Within revTPSS, CoIrRu2CuAl5 in Pm is found to have a total magnetic moment per atom of 0.03 μ_B/atom.
cubic BaTiO3 in Pm-3m (-1.2% [111] uniaxial strain) was studied in HSE03, where its theoretical direct band gap equals 2.945 eV. Measurements on unstrained BaTiO3 (Pm-3m) find a band gap of 3.41 eV (thermal gap from high-temperature equilibrium conductivity (above 600 C), conductivity minimum vs PO2).
Al3B5N8 in Cm (-2% [100] uniaxial strain) was studied in DFT-PBEsol, where its CBM effective mass equals 0.42 m₀.
Ga4AlPSb4 in Cm was studied in DFT (LDA), where its ΔEf equals -0.16 eV/atom.
Within hybrid DFT (HSE06), SnSi3Ge4 in Amm2 is found to have a theoretical direct band gap of 0.724 eV.
Within PBE+D3(BJ), Mo3ReS4Se4 in Pm ((001) biaxial strain, ε = -2.4%) is found to have a theoretical bandgap of 0.00 eV.
Within DFT-PBE, TaSi3C2Ge2 in Cm is found to have an average distance from the Ta site to its first coordination shell of 2.244 Å.
CsCu2Br3 in Cmcm ((001) biaxial strain, ε = -2.4%) was studied in DFT-PBE, where its maximum distance from Cs to its first-shell neighbors equals 3.804 Å and its out-of-plane strain ε⊥ for the (001) orientation equals 2.115 %.
Within DFT (LDA), wurtzite InSb (remark: doubtful) is found to have a c44 of 17.18 GPa, a VRH Poisson's ratio of 0.312, an empirical Vickers hardness estimate of 3.036 GPa, an isotropic aggregate VP of 3.566 km/s, a polycrystalline transverse sound velocity of 1.865 km/s and a Debye temperature (elastic) of 191.8 K. When InSb (F-43m) is measured, the Poisson's ratio is 0.298 (isotropic average of measured elastic constants), the longitudinal speed of sound is 3.7 km/s, the transverse speed of sound is 1.91 km/s (293 K) and the Debye temperature is 203 K. When InSb (zinc blende, F-43m) is measured, the microindentation hardness is 225 kgf/mm² (20 g load, PMT-3 microhardness tester).
SnHfO4 in Cmmm was studied in DFT-PBE, where its volume per atom equals 12.7 Å³ per atom.
TaZr2N3 in I4/mmm was studied in DFT-PBEsol, where its volume per atom equals 11.3 Å³ per atom.
Within DFT (LDA), ZrClF in P6_3/mmc (at the lattice parameters of TiClF) is found to have an average nearest-neighbor distance ⟨dNN⟩ of 2.069 Å and a mean Zr-site bond distance (CN = 2) of 1.937 Å.
Within DFT-PBE, ordered Hf0.5Ti0.5O2 in Cm (+3% equibiaxial strain in (010), other strain components zero) is found to have a strain energy of 24.11 meV atom⁻¹ and an average in-plane normal stress (+ tensile, − compressive) of 8.602 GPa.
Within LAK, HfGePbO6 in P2 is found to have a CBM effective mass of 1.00 m₀.
Cs4GaNbBr12 in R-3m (+1% uniaxial strain along [1-100]) was studied in DFT-PBE, where its unit cell dimension a equals 7.978 Å, its calculated density equals 3.863 g/cc, its average nearest-neighbor distance ⟨dNN⟩ equals 2.808 Å, its minimum first-shell coordination distance d_min of Ga equals 2.596 Å, its maximum distance from Ga to its first-shell neighbors equals 2.604 Å and its average Poisson strain equals -0.280 %.
HfNbN2 in P-6m2 was studied in DFT-PBE, where its unit cell dimension a equals 3.051 Å, its c equals 5.557 Å, its calculated density equals 11.10 g/cc and its average nearest-neighbor distance ⟨dNN⟩ equals 2.229 Å.
Within revPBE+D3(BJ), Sn2GeSiO8 in P2/m is found to have a theoretical bandgap of 1.10 eV.
ordered Cd0.5Hg0.5Te in P3m1 was studied in PW91, where its volume per atom equals 36.5 Å³ per atom.
Within DFT (r2SCAN), H2MnFeO4 in Pmc2_1 (-1% [010] uniaxial strain) is found to have a maximum distance from H to its first-shell neighbors of 0.995 Å and an average Poisson strain of 0.238 %.
Within DFT-PBE, HfZrTiSiO8 in P2 ((100) biaxial strain, ε = -2%) (remark: doubtful) is found to have a hole effective mass mh* harmonically averaged over directions of 2.601 m₀.
Within DFT-PBE, YSc3Ga3N7 in I4mm is found to have a ΔEf of -1.00 eV/atom.
Y2CuO4 in I4/mmm (at the lattice parameters of Y2AuO4) was studied in PBE+U (remark: doubtful), where its electronic density of states near the Fermi level (within about 0.2 eV) equals 0.120 states/eV per atom.
ordered Ge0.75Si0.25O2 in Cmmm was studied in DFT-PBEsol, where its volume per atom equals 9.0 Å³ per atom.
YCo4B in P6/mmm was studied in LAK, where its total magnetic moment per atom equals 0.91 μ_B/atom. Measurements on it find a net moment of 0.47 μB/atom (with saturation not fully attained at 9 T, at a low temperature, by magnetisation measurements, on a polycrystal).
Within DFT-PBEsol, TiVO4 in Pmn2_1 (applied [001]–[100] shear of +4.5%) is found to have an average nearest-neighbor distance ⟨dNN⟩ of 1.797 Å, a minimum first-shell coordination distance d_min of O of 1.708 Å and a maximum distance from O to its first-shell neighbors of 1.949 Å.
Within r2SCAN+rVV10, TiMg in R-3m is found to have a theoretical bandgap of 0.00 eV.
Within PET-OMAD-S (machine-learned potential), TiWO5 in Pmm2 (-1.6% [010] uniaxial strain) is found to have a volume per atom of 12.9 Å³ per atom.
ordered In0.5Ga0.5Te in I222 (under 2 GPa pressure) was studied in DFT (LDA), where its volume per atom equals 25.9 Å³ per atom.
Zr2TiPdSi4 in Pm ((010) biaxial strain, ε = -2.4%) was studied in PET-OMAD-S (machine-learned potential), where its volume per atom equals 15.6 Å³ per atom.
InVO2Se2 in P-6m2 was studied in DFT (LDA) (remark: doubtful: it includes the strain energy of another functional's geometry), where its ΔEf equals -1.03 eV/atom.
Within DFT (r2SCAN), MgAl2O4 spinel is found to have a hole effective mass mh* harmonically averaged over directions of 2.667 m₀.
LaFeO3 in Imma was studied in DFT-PBE, where its electronic density of states near the Fermi level (within about 0.2 eV) equals 0.508 states/eV per atom, its spin polarisation in the vicinity of the Fermi level equals -55.95 % and its maximum local spin moment equals 2.708 μ_B. Measurements on LaFeO3 (orthorhombic perovskite, Pnma) find an ordered moment of 4.6 μB (for Fe).